Task: estimate the PBEsol result for SrCaMgPAs (Cmc21, #36) (at 1.5 GPa) (remark: without LO-TO splitting).
Answer: highest zone-center phonon 352 cm-1

Task: estimate the PBEsol result for PtNiGeSi (Pmn21, #31) (remark: without LO-TO splitting).
Answer: highest zone-center phonon 446 cm-1

Task: estimate the r2SCAN result for CuAlSTe (Cc, #9) (+1% biaxial strain in the (001) plane) (remark: without LO-TO splitting).
Answer: highest zone-center phonon 409 cm-1

Task: estimate the HISS result for lead oxide (Pb2O3) (P21/c, #14).
Answer: calculated band gap 2.39 eV

Task: estimate the HSE06 result for Fr5CuO2Po (P4/mmm, #123).
Answer: calculated smallest direct gap 1.315 eV

Task: estimate the r2SCAN result for NaO2Cl (C2/c).
Answer: static dielectric constant 4.5

Q: What does r2SCAN give for NaLuO2 (P63/mmc)?
A: The lattice constant a is 3.307 Å, the lattice constant c is 11.18 Å, the density is 7.216 g/cm³, the mean distance to the nearest neighbour is 2.304 Å, the shortest distance from Lu to its first shell of neighbours is 2.235 Å and the longest distance from Lu to its first shell of neighbours is 2.235 Å.

Q: What does rVV10 give for cobalt vanadium sulfide (CoV2S6) (C2/m, #12)?
A: The density is 3.653 g/cm³, the mean distance to the nearest neighbour is 2.270 Å, the lattice constant a is 13.11 Å, the lattice constant b is 3.267 Å, the lattice constant c is 7.856 Å and the β of the conventional cell is 107.4 °.

Task: estimate the r2SCAN result for the Ta-V compound Ta5V (Cmmm, #65) (+0.75% biaxial strain in the (010) plane).
Answer: lattice constant a 4.659 Å, lattice constant b 13.68 Å, lattice constant c 3.283 Å, density 15.17 g/cm³, mean distance to the nearest neighbour 2.771 Å and shortest distance from Ta to its first shell of neighbours 2.724 Å

Task: estimate the MACE-MPA-0 (machine-learned potential) result for TiPdNiAl (F-43m).
Answer: bulk modulus 144 GPa

Q: What does PBEsol give for YCo2GeAs (Fmm2, #42)?
A: The calculated band gap is 0.00 eV.

Task: estimate the LAK result for RbK2H2F (I4/mmm, #139).
Answer: electron effective mass 0.82 m_e

Task: estimate the PBEsol result for TbY2AuZn2 (P-3m1).
Answer: magnetic moment 0.99 μB/atom

Task: estimate the r2SCAN result for NiAs-type SnCu (P63/mmc).
Answer: formation energy 0.01 eV/atom

Q: What does HISS+SOC give for SrPd (R-3m) (on the lattice of SrCu)?
A: The calculated band gap is 0.00 eV.

Task: estimate the PBEsol result for VSiW (I4mm, #107).
Answer: bulk modulus 240 GPa

Q: What does LDA give for Au6InSn (P-6m2)?
A: The volume is 17.8 Å³/atom.

Q: What does r2SCAN give for Hf2NbC2N (I4mm, #107) (on the lattice of Hf2ZrC2N)?
A: The calculated band gap is 0.00 eV.

Task: estimate the MACE-MPA-0 (machine-learned potential) result for magnesium cadmium zinc selenide (MgCd2Zn3Se6) (P3m1, #156).
Answer: bulk modulus 47 GPa

Task: estimate the BLYP result for gallium germanide (GaGe5) (P-6m2, #187).
Answer: density of states within about 0.2 eV of the Fermi level 0.459 states/eV per atom

Q: What does PBEsol give for ordered Cs1.5Rb0.5S (P-4m2, #115) (at 1 GPa)?
A: The calculated band gap is 2.03 eV.

Q: What does r²SCAN+SOC give for TaV3CN (Imm2, #44) (on the lattice of TaMo3CN)?
A: The calculated band gap is 0.00 eV.

Q: What does PET-OMat-S (machine-learned potential) give for K2Ga2GeO6 (C2/m, #12) (at 9 GPa)?
A: The volume is 12.2 Å³/atom.

Q: What does SevenNet-l3i5+D3(BJ) (machine-learned potential) give for HgIn4As4Te (R3m)?
A: The shear modulus (Hill average) is 15.06 GPa, the Young's modulus (Hill average) is 41.04 GPa, the elastic constant C11 is 75.32 GPa, the elastic constant C12 is 39.09 GPa, the elastic constant C13 is 34.75 GPa and the elastic constant C33 is 80.45 GPa.

Q: What does r2SCAN give for ordered AuIn0.5Ga0.5Te2 (I-42m, #121) (on the lattice of Ag2InGaTe4) (remark: without LO-TO splitting)?
A: The highest zone-center phonon is 197 cm-1.

Experimentally, Ag2ZnSiS4 (Pc) has an optical gap of 3.28 eV (at an unstated temperature, by diffuse reflectance spectroscopy).
Q: What does PBEsol give for stannite Ag2ZnSiS4?
A: The calculated smallest direct gap is 1.224 eV.

Q: What does PBEsol give for Ga2SeTeS (Cc, #9)?
A: The longitudinal speed of sound in a polycrystal is 3.447 km/s, the transverse speed of sound in a polycrystal is 2.009 km/s and the elastic Debye temperature is 225.8 K.

Task: estimate the rev-vdW-DF2 result for Ga2Al5P4Bi3 (R3m, #160).
Answer: density of states within about 0.4 eV of the Fermi level 0.127 states/eV per atom

Q: What does HSE06 give for ordered In0.4Al0.6N (I-4m2, #119)?
A: The lowest optical phonon at the zone centre (negative if imaginary) is 94.11 cm⁻¹.

Q: What does PET-OMAD-S (machine-learned potential) give for HgCd2S2Se (I-4m2, #119)?
A: The volume is 26.0 Å³/atom.

In the lab, SnCl2 (Pnma) shows a band gap of 3.9 eV (300 K, diffuse reflectance).
Q: What does HSE06 give for PbCl2-type SnCl2?
A: The calculated smallest direct gap is 4.265 eV.

Q: What does HSE06 give for AlGeS2 (R-3m)?
A: The calculated band gap is 0.00 eV.